TiNi2Al (P63/mmc)
functional: WC
average volume per atom: 13 Å³/atom

MgCdS<sub>2</sub> (R3m), -1.5% biaxial strain in the (0001) plane
functional: PBEsol on HSE06 bands with spin–orbit coupling
spherically averaged electron mobility μ<sub>n</sub> (300 K): 284.5 cm²/(V s)
average electron mobility in the strained plane at 300 K: 280.5 cm²/(V s)
μ<sub>e</sub> at 300 K (⊥ strained plane): 292.5 cm²/(V s)
directionally averaged hole mobility at 300 K: 19.59 cm²/(V s)
average hole mobility in the strained plane at 300 K: 26.80 cm²/(V s)
hole mobility μ<sub>h</sub> normal to the plane of strain at 300 K: 5.159 cm²/(V s)

NbW<sub>4</sub>Mo (C2/m), -3% uniaxial strain along [010]
functional: PBEsol
near-Fermi-level density of states (DOS, window half-width ≈ 0.2 eV): 0.414 states/eV per atom
strain energy per atom: 14.83 meV atom⁻¹
uniaxial stress σ (positive in tension): -9.928 GPa

Ag<sub>2</sub>Zn<sub>2</sub>AlGaTe<sub>6</sub> (P1)
functional: r2SCAN
calculated minimum direct energy gap: 0.709 eV

Sc2Ru3Ir (R-3m)
functional: revTPSS
near-Fermi-level density of states (DOS, window half-width ≈ 0.4 eV): 0.962 states/eV per atom

CuPt-ordered InAlP<sub>2</sub>
functional: GW (G0W0@PBEsol)
calculated bandgap energy: 2.0 eV
experimental value: Al0.5In0.5P (alloy, F-43m): smallest direct gap 2.69 eV (film, 5 K)

ZrW (Fd-3m)
functional: HSE06
calculated bandgap energy: 0.0 eV

Pd<sub>2</sub>Tl<sub>3</sub> (P-3m1)
functional: r2SCAN
crystallographic density D<sub>x</sub>: 12.34 g/cm³
mean nearest-neighbour distance: 2.820 Å
cell length a: 4.766 Å
c-axis lattice parameter: 5.651 Å
mean distance between the Tl site and its first-shell neighbors: 3.078 Å

HgZnSe<sub>2</sub> (Cm)
functional: r2SCAN
E<sub>form</sub>: -0.5 eV per atom

La2AuSb (P4/mmm)
functional: vdW-DF3-opt1
calculated bandgap energy: 0.0 eV

Zr<sub>8</sub>Fe<sub>3</sub>Ni (P422)
functional: r2SCAN
E<sub>form</sub>: 0.0 eV per atom

La<sub>2</sub>AlGa (Amm2), on the lattice of La2AlSi
functional: MACE-MPA-0 (machine-learned potential)
remark: without LO-TO splitting
highest Γ-point phonon frequency: 231 1/cm

L12 Fe3Ga (Pm-3m), +2% biaxial strain in the (001) plane
functional: HSE06
average volume per atom: 13 Å³/atom
experimental value: unstrained Fe3Ga (Pm-3m): volume 12.45 Å³/atom (diffraction)

Mg<sub>3</sub>ZnS<sub>2</sub>Se<sub>2</sub> (R3m)
functional: PBEsol
total (electronic + ionic) dielectric constant: 8

La<sub>2</sub>Mn<sub>3</sub>CoGe<sub>4</sub> (C222)
functional: PBEsol
ΔH<sub>mix</sub> relative to LaMn<sub>2</sub>Ge<sub>2</sub> (I4/mmm) and LaCo<sub>2</sub>Ge<sub>2</sub> (I4/mmm): 13.70 meV atom⁻¹
Voigt-Reuss-Hill Poisson ratio ν<sub>VRH</sub>: 0.286
polycrystalline longitudinal elastic wave velocity v<sub>l</sub>: 4.988 km s⁻¹
aggregate shear-wave velocity V<sub>S</sub>: 2.729 km s⁻¹
θ<sub>D</sub> from elastic constants: 350.7 K

CsInCl<sub>2</sub> (C2/c)
functional: PET-OMat-S (machine-learned potential)
remark: doubtful: it relaxed to a cell whose proportions differ from the given one's by over 8%; without LO-TO splitting
highest Γ-point phonon frequency: 138 1/cm

Zr<sub>3</sub>N<sub>2</sub> (R-3m)
functional: LDA
remark: doubtful: the average over energy may be far from the value at the Fermi level itself, and can even change the other way
near-Fermi-level density of states (DOS, window half-width ≈ 0.2 eV): 0.535 states/eV per atom

VZr2Se6 (P-31m)
functional: rVV10
bulk elastic modulus: 38 GPa

NbPt<sub>2</sub>Al (P4/mmm)
functional: HSE06
θ<sub>D</sub> from elastic constants: 340.3 K

Hg<sub>7</sub>Se<sub>2</sub>Te<sub>5</sub> (R3m)
functional: r2SCAN+D3(BJ)+SOC
remark: doubtful: it includes the strain energy of another functional's geometry
E<sub>form</sub>: -0.2 eV per atom

PdCu<sub>4</sub>Sn (F-43m)
functional: PET-OMAD-S (machine-learned potential)
E<sub>form</sub>: -0.1 eV per atom

InBiS<sub>2</sub> (R-3m)
functional: PBEsol
bulk elastic modulus: 42 GPa

BiScF6 (R-3)
functional: r2SCAN
remark: doubtful
mean high-frequency relative permittivity: 2.283
polarization-averaged long-wavelength refractive index: 1.511

Sc3Cu2Zn (P4/mmm)
functional: PBEsol
E<sub>form</sub>: -0.3 eV per atom

YAg<sub>3</sub>P (P4mm), on the lattice of YPt3P
functional: r2SCAN
mean nearest-neighbour distance: 2.500 Å
mean distance between the Ag site and its first-shell neighbors: 2.450 Å

BaPbZr<sub>2</sub>O<sub>6</sub> (Imm2)
functional: HSE06
calculated minimum direct energy gap: 5.091 eV

NaAgGa<sub>2</sub>Te<sub>4</sub> (I-4)
functional: PBEsol
bulk elastic modulus: 36 GPa

Ti<sub>4</sub>S<sub>7</sub>Te (R3m)
functional: PBEsol
single-crystal elastic constant C44: 30.53 GPa
Voigt-Reuss-Hill Poisson ratio ν<sub>VRH</sub>: 0.276
polycrystalline longitudinal elastic wave velocity v<sub>l</sub>: 4.729 km s⁻¹
aggregate shear-wave velocity V<sub>S</sub>: 2.632 km s⁻¹
θ<sub>D</sub> from elastic constants: 324.4 K

BaFeSO (P2<sub>1</sub>/m)
functional: PET-OMat-S (machine-learned potential)
θ<sub>D</sub> from elastic constants: 300.1 K

HgPbSSe (P6<sub>3</sub>mc)
functional: r2SCAN
average volume per atom: 32 Å³/atom

Ag<sub>2</sub>Zn<sub>2</sub>In<sub>2</sub>Se<sub>5</sub>S (P1)
functional: r2SCAN
electron effective mass m*: 0.09 m0

CsRbLa<sub>2</sub>O<sub>4</sub> (P-6m2)
functional: TM
average volume per atom: 20 Å³/atom